[mTASK] MgInAlTe4 (space group I-4): theoretical direct band gap = 2.748 eV
[HISS+SOC] C₁₀H₁₂N₂O₄ (space group P1̄): theoretical direct band gap = 5.631 eV, m_h* (harmonic average over directions) = 1.759 m_0
[M06-2X] Sn₄Ti₂SrBaO₁₂ (space group I4mm), +2% biaxial strain in the (001) plane, other dimensions held: theoretical direct band gap = 6.414 eV
[r2SCANh] hafnium germanate (space group Cmmm), -3.6% biaxial strain in the (100) plane, other dimensions held: theoretical direct band gap = 3.458 eV, median optical transition energy = 12.29 eV
[GGA-PBEsol] Y₂SeO₆ (space group I4̄2m), -3% biaxial strain in the (110) plane: theoretical direct band gap = 3.700 eV
[DD-RSH-CAM] C4H12Br6O4Ta2 (space group P-1), -4.5% biaxial strain in the (001) plane: theoretical direct band gap = 4.956 eV
[HSE12] HfPbS₃ (space group R3̄), on the lattice of BaHfS3: theoretical direct band gap = 2.828 eV, median optical transition energy = 5.022 eV
[LDA] PZT 50/50 (space group Pmm2), +1.5% biaxial strain in the (001) plane, other dimensions held: theoretical direct band gap = 2.242 eV
[GW (G₀W₀@HSE06)] wolframite-type ScTaO4 (space group P2/c), -2.4% uniaxial strain along [010]: theoretical direct band gap = 6.473 eV
[HSE] TlHgCsCl₆ (space group P312), +1% uniaxial strain along [11-20]: theoretical direct band gap = 3.374 eV, energy relative to the unstrained structure = 0.045 meV atom⁻¹, uniaxial stress (tension positive) = 0.046 GPa
[HSE] PbIn₂Cl₂Br₂ (space group C2/m), -2.4% biaxial strain in the (001) plane: theoretical direct band gap = 2.452 eV
[HSE] Pd₃Ba₂O₅ (space group Cmmm) (remark: doubtful): theoretical direct band gap = 1.274 eV
[HSE] Al7PSb6 (space group I-4m2), +1% uniaxial strain along [100]: theoretical direct band gap = 1.387 eV, energy relative to the unstrained structure = 0.768 meV atom⁻¹, uniaxial stress (tension positive) = 0.895 GPa
[HSE] Cd2Mg3Te5 (space group I-4m2): theoretical direct band gap = 2.470 eV
[HSE] La₂RbCsO₄ (space group P6̄m2): theoretical direct band gap = 4.489 eV, median optical transition energy = 10.46 eV
[HSE] Pt₃TiS₈ (space group C2/m): theoretical direct band gap = 1.143 eV
[HSE] Mg6SnO8 (space group Fm-3m): theoretical direct band gap = 5.614 eV
[HSE] Bi₄Zn₂Sr₂CaBa (space group Cm), +3% biaxial strain in the (001) plane: theoretical direct band gap = 0.254 eV
[M05-2X] Cd₅MgO₆ (space group P31m): theoretical direct band gap = 4.494 eV
[HSE06+D3(BJ)] C3H6S (space group P21/c), at 3 GPa: theoretical direct band gap = 2.774 eV, m_h* (harmonic average over directions) = 2.205 m_0
[HSE] TlLiTe₂ (space group I4̄2d): theoretical direct band gap = 1.457 eV
[vdW-DF-C09] low quartz (silicon dioxide), +1.5% shear strain between [0001] and [11-20]: theoretical direct band gap = 6.298 eV [measured: unstrained SiO2 (P42/mnm): optical gap 8.75 eV (single crystal, 290 K, optical absorption threshold)]
[HSE] InPS₃ (space group Immm): theoretical direct band gap = 2.830 eV, median optical transition energy = 6.170 eV
[mTASK] C₆H₄ClNO (space group P2₁), -2% biaxial strain in the (100) plane: theoretical direct band gap = 1.358 eV